| Formula | Space group | System | Functional | Volume [Å³/atom] | lab value |
|---|---|---|---|---|---|
| RaSrTh2O6 | P21/m | - | r2SCAN meta-GGA | 18.0 | - |
| RbTl(SO4)2 | #155 | - | r2SCAN meta-GGA | 15.0 | - |
| OsGe2 | P4/mmm | - | r2SCAN meta-GGA | 16.4 | - |
| ScAl(OH)6 | R3 | - | r²SCAN+rVV10 | 7.6 | - |
| K2PtO2 | #71 | - | r²SCAN+rVV10 | 16.8 | - |
| RbCu2TaTe4 | Ama2 | - | DFT (PBE) | 33.0 | - |
| CsSe | Immm | - | r2SCAN meta-GGA | 48.9 | - |
| thallium gallium diselenide (TlGaSe2) | #140 | - | HSE06 hybrid DFT | 27.0 | volume = 26.01 Å³/atom (diffraction) |
| lanthanum iodide (LaI3) | #148 | - | r²SCAN+rVV10 | 47.4 | - |
| NaMn6Ge6 | #191 | - | DFT (PBE) | 14.5 | - |
| CeMgF6 | R-3 | - | r2SCAN meta-GGA | 15.7 | - |
| Li3Ni2RhO6 | #5 | - | r²SCAN+U | 8.8 | - |
| Na3V4O8 | Pmm2 | - | r2SCAN meta-GGA | 10.9 | - |
| Ca6Pd2Zn | #189 | - | DFT (PBEsol) | 27.1 | - |
| BaSn2O2(OH)2 | P21/m | - | r²SCAN+rVV10 | 16.3 | BaSn2O2(OH)2 (P21): volume = 16.62 Å³/atom (diffraction) |
| Ba2Fe5O10 | R-3m | - | r2SCAN meta-GGA | 13.0 | - |
| K2RuNbO6 | #225 | - | r2SCAN meta-GGA | 12.2 | - |
| TlCu3S2 | #166 | - | HSE06 hybrid DFT | 25.7 | - |
| MnGaSi | #129 | - | r2SCAN meta-GGA | 14.1 | - |
| Sr2SmNbO6 | P21/c | - | r2SCAN meta-GGA | 14.5 | - |
| CsLiCd3S4 | R3m | - | r2SCAN meta-GGA | 25.7 | - |
| VNi6Rh | #65 | - | r2SCAN meta-GGA | 11.2 | - |
| LiScSn | #194 | spin-unpolarized | r2SCAN meta-GGA | 20.1 | - |
| K3FeTe2O9 | #2 | - | r2SCAN meta-GGA | 14.6 | - |
| hexagonal Cs2AgCrCl6 | - | - | r2SCAN meta-GGA | 28.0 | - |
| Li2BaGeS4 | #121 | - | r²SCANh | 22.5 | - |
| Ba3MnTc2O9 | #166 | - | PBE+U | 14.1 | - |
| manganese telluride (MnTe) | #176 | - | DFT (PBEsol) | 22.3 | MnTe (P63/mmc): volume = 25.70 Å³/atom (300 K, diffraction) |
| RbCoO2 | #61 | - | r²SCAN+U | 16.3 | - |
| TlAgSe | #129 | - | r²SCANh | 25.9 | TlAgSe (Pnma): volume = 25.11 Å³/atom (diffraction) |
| AgFe(CO3)2 | #148 | - | r2SCAN meta-GGA | 10.8 | - |
| magnesium chloride (MgCl2) | #60 | - | vdW-DF-cx | 21.3 | MgCl2 (P-3m1): volume = 22.68 Å³/atom (diffraction) |